First-principles data

Within PBE+D3(BJ), ReZrS₂Te₂ (space group P6̄m2) is found to have a density of 7.584 g/cm³, a mean distance to the nearest neighbour of 2.670 Å, a lattice constant a of 3.359 Å, a lattice constant c of 13.37 Å and a mean distance from the Zr site to its 6 nearest neighbours of 2.933 Å.

TiSi2 (space group Fm-3m) was studied in PBEsol, where its density equals 3.402 g/cm³, its mean distance to the nearest neighbour equals 2.545 Å, its lattice constant a equals 5.878 Å and its mean distance from the Ti site to its 8 nearest neighbours equals 2.545 Å. Experimentally, TiSi2 (Fddd) has a density of 4.13 g/cm³ (pycnometry).

Heusler AlRu₂Ta (space group Fm3̄m) was studied in PBEsol, where its density equals 11.86 g/cm³, its mean distance to the nearest neighbour equals 2.652 Å, its lattice constant a equals 6.125 Å and its mean distance from the Ta site to its 8 nearest neighbours equals 2.652 Å. Experiment gives AlRu2Ta (Fm-3m) a = 6.13 Å (powder X-ray diffraction).

Within PBE+D3(BJ), pyrite-type CuS₂ (initial space group Pbca) is found to have a density of 4.511 g/cm³, a mean distance to the nearest neighbour of 2.157 Å, a lattice constant a of 5.728 Å and a shortest distance from Cu to another atom of 2.425 Å. When CuS2 (Pa-3) is measured, the density is 4.24 g/cm³ (pyrite type) and a = 5.79 Å (cubic, synthesised at high pressure).

GaAl₂LaO₆ (space group R3) was studied in PBEsol, where its density equals 5.736 g/cm³, its mean distance to the nearest neighbour equals 1.958 Å, its lattice constant a equals 5.176 Å, its lattice constant c equals 13.42 Å and its mean distance from the La site to its 6 nearest neighbours equals 2.500 Å.

Within r2SCAN, L21 SnFe₂Ti (-1.6% isotropic strain within the (001) plane) is found to have a density of 8.764 g/cm³, a mean distance to the nearest neighbour of 2.578 Å, a shortest distance from Ti to its first shell of neighbours of 2.578 Å, a longest distance from Ti to its first shell of neighbours of 2.578 Å and a strain normal to the (001) plane of 1.114 %.

TaSTe (space group P6̄m2) was studied in PBE+D3(BJ), where its density equals 8.760 g/cm³, its mean distance to the nearest neighbour equals 2.640 Å, its lattice constant a equals 3.377 Å, its lattice constant c equals 13.07 Å and its mean distance from the Ta site to its 6 nearest neighbours equals 2.640 Å.

Within r2SCAN, TiBaO₂S (space group P4/mmm) is found to have a density of 5.120 g/cm³, a mean distance to the nearest neighbour of 2.292 Å, a lattice constant a of 4.104 Å, a lattice constant c of 4.800 Å and a mean distance from the Ba site to its 4 nearest neighbours of 2.902 Å.

Sn₂TiZrTe₈ (space group P2/m) was studied in PBE+D3(BJ), where its density equals 6.528 g/cm³, its mean distance to the nearest neighbour equals 2.845 Å, its lattice constant a equals 6.286 Å, its lattice constant b equals 3.864 Å, its lattice constant c equals 14.64 Å and its β of the conventional cell equals 91.94 °.

Within PBEsol, HgAu (space group P6₃/mmc) is found to have a density of 14.82 g/cm³, a mean distance to the nearest neighbour of 2.784 Å, a lattice constant a of 4.355 Å, a lattice constant c of 5.423 Å and a mean distance from the Hg site to its 6 nearest neighbours of 2.857 Å.

defect chalcopyrite Ga₂ZnSe₄ (space group I4̄) was studied in PBEsol, where its density equals 5.252 g/cm³, its mean distance to the nearest neighbour equals 2.427 Å, its lattice constant a equals 5.505 Å, its lattice constant c equals 10.87 Å and its mean distance from the Zn site to its 4 nearest neighbours equals 2.453 Å. Experimentally, Ga2ZnSe4 (I-4) has a density of 5.21 g/cm³ (defect chalcopyrite, structure type marked uncertain) and a = 5.496, c = 10.99 Å (defect chalcopyrite, 298 K, structure assignment uncertain).

ZrPb4Ge5 (space group I-4) was studied in r2SCAN, where its density equals 6.778 g/cm³, its mean distance to the nearest neighbour equals 2.708 Å, its lattice constant a equals 9.980 Å, its lattice constant c equals 6.312 Å and its mean distance from the Zr site to its 4 nearest neighbours equals 2.670 Å.

Within PBEsol, PbSnBa₂O₆ (space group Fm3̄m) (-0.8% isotropic strain within the (110) plane) is found to have a density of 7.889 g/cm³, a mean distance to the nearest neighbour of 2.234 Å, a shortest distance from O to its first shell of neighbours of 2.039 Å, a longest distance from O to its first shell of neighbours of 2.144 Å and a strain normal to the (110) plane of 0.543 %.

antiperovskite PdFe₃N (-1.5% isotropic strain within the (001) plane) was studied in PBEsol, where its density equals 8.882 g/cm³, its mean distance to the nearest neighbour equals 2.036 Å, its shortest distance from Fe to its first shell of neighbours equals 1.871 Å, its longest distance from Fe to its first shell of neighbours equals 1.922 Å and its strain normal to the (001) plane equals 1.179 %.

Nb₂TaP₃ (space group Immm) was studied in PBEsol, where its density equals 8.030 g/cm³, its mean distance to the nearest neighbour equals 2.481 Å, its lattice constant a equals 3.553 Å, its lattice constant b equals 5.012 Å, its lattice constant c equals 10.68 Å and its mean distance from the P site to its 6 nearest neighbours equals 2.513 Å.

LiNbO3 (space group C2/m) was studied in LDA, where its density equals 4.319 g/cm³, its mean distance to the nearest neighbour equals 1.962 Å, its lattice constant a equals 4.973 Å, its lattice constant b equals 9.535 Å, its lattice constant c equals 4.922 Å and its β of the conventional cell equals 103.1 °. In the lab, LiNbO3 (R3c) shows a density of 4700 kg/m³ (single crystal, trigonal 3m).

Within PBE, HgCd₂S₂Se (space group P3m1) is found to have a density of 5.700 g/cm³, a mean distance to the nearest neighbour of 2.591 Å, a lattice constant a of 4.276 Å, a lattice constant c of 10.46 Å and a mean distance from the Hg site to its 4 nearest neighbours of 2.632 Å.

V₆GeSi (space group Pm3̄) (-1.2% uniaxial strain parallel to [001]) was studied in PBE, where its density equals 6.401 g/cm³, its mean distance to the nearest neighbour equals 2.381 Å, its shortest distance from Si to its first shell of neighbours equals 2.613 Å, its longest distance from Si to its first shell of neighbours equals 2.636 Å and its mean transverse strain equals 0.407 %.

Within PBE, RbMg2AsS (space group I-4m2) is found to have a density of 2.576 g/cm³, a mean distance to the nearest neighbour of 2.607 Å, a lattice constant a of 4.657 Å, a lattice constant c of 14.33 Å and a mean distance from the Mg site to its 3 nearest neighbours of 2.540 Å.

Cd₃SeTe₂ (space group P3m1) was studied in PBEsol, where its density equals 5.792 g/cm³, its mean distance to the nearest neighbour equals 2.720 Å, its lattice constant a equals 4.495 Å, its lattice constant c equals 22.00 Å and its mean distance from the Cd site to its 4 nearest neighbours equals 2.754 Å.

Within PBEsol, VHfSe₄ (space group Pc) is found to have a density of 7.028 g/cm³, a mean distance to the nearest neighbour of 2.446 Å, a lattice constant a of 6.263 Å, a lattice constant b of 6.253 Å, a lattice constant c of 6.606 Å and a β of the conventional cell of 95.16 °.

cuprite (Cu₂O) was studied in PBEsol, where its density equals 6.316 g/cm³, its mean distance to the nearest neighbour equals 1.828 Å, its lattice constant a equals 4.222 Å and its mean distance from the Cu site to its 2 nearest neighbours equals 1.828 Å. Measurements on Cu2O (Pn-3m) find a density of 6.14 g/cm³ (298 K) and a = 4.26 Å (cubic).

Within PBE, MnP-type FeAs is found to have a density of 8.018 g/cm³, a mean distance to the nearest neighbour of 2.337 Å, a lattice constant a of 5.469 Å, a lattice constant b of 3.277 Å, a lattice constant c of 6.045 Å and a mean distance from the As site to its 8 nearest neighbours of 2.533 Å. In experiments on it, the density is 7.83 g/cm³ and a = 5.439, b = 3.373, c = 6.026 Å (orthorhombic MnP-type, 300 K, powder XRD, on the paper's own axes).

Within r2SCAN, Pb₃C₂Ge (space group P3m1) is found to have a density of 8.702 g/cm³, a mean distance to the nearest neighbour of 2.374 Å, a lattice constant a of 3.956 Å, a lattice constant c of 10.11 Å and a mean distance from the Pb site to its first shell of neighbours of 2.365 Å.